DFT results

HfTaNbON$_{4}$ (space group Cmc2$_{1}$) by r2SCAN → density 8.26 g/cm3, energy relative to competing phases 14 meV/atom, atomisation energy per atom 7.10 eV/atom
MgSiO3 (space group Pbcn), (110) surface by r2SCAN → surface energy per unit area 1.06 J/m²
MgCu6Ga6 (space group Immm) by r2SCAN, from the Fermi surface → average unscreened plasma frequency 5.54 eV
Ti9Ge4Si3 (space group I-42m) by PBEsol → heat of formation -0.74 eV/atom
γ′-gallium selenide (space group R-3m) by HSE06 → calculated smallest valence-to-conduction band separation at the same k-point 2.14 eV, density 4.42 g/cm3, energy relative to competing phases -93 meV/atom [experiment: GaSe (P-6m2): smallest direct gap = 2.13 eV (10 K, quoted from Cingolani 1988); GaSe (hexagonal): density = 5.03 g/cm³ (300 K)]
CrAlB (space group Cmcm), spin-orbit: if heavy by r2SCAN → phonon-limited resistivity along the most conductive direction at 300 K 17.11 μΩ-cm, resistivity anisotropy ρ$_{max}$/ρ$_{min}$ 6.01, Ziman resistivity ρ$_{e}$-ph at T = 77 K (r²SCAN plus SOC correction, if any) 1.48 μΩ-cm, r2SCAN phonon-limited temperature coefficient of resistivity α at 300 K with any correction for spin-orbit coupling 0.481 % per K, r2SCAN Drude scattering time τ of electrons at 300 K, including any SOC correction 45.6 fs, unscreened plasma frequency (r2SCAN, spin-orbit corrected where applicable) 1.91 eV
CaAl2Si2As2 (space group R-3m) by HSE06 → calculated smallest valence-to-conduction band separation at the same k-point 1.97 eV
AlCrP$_{2}$O$_{2}$N$_{4}$ (space group Cm) by HSE06 → calculated band-gap energy 3.86 eV
lead lutetium tantalate (space group R3), (11-20) face by r2SCAN → surface energy per unit area 0.96 J/m²
ordered Ga$_{0.5}$Al$_{1.5}$O$_{3}$ (space group R-3) by r2SCANh → calculated smallest valence-to-conduction band separation at the same k-point 6.94 eV, density 4.70 g/cm3, energy relative to competing phases 14 meV/atom [experiment: Ga0.5Al1.5O3 (alloy, R-3c): band gap = 7.88 eV (film, XPS energy-loss onset)]
MnAlF$_{6}$ (space group P-1) by r2SCAN+U → calculated band-gap energy 1.72 eV
carbon diselenide (space group Cmce), (201) face by r2SCAN+rVV10 → surface energy per unit area 0.12 J/m²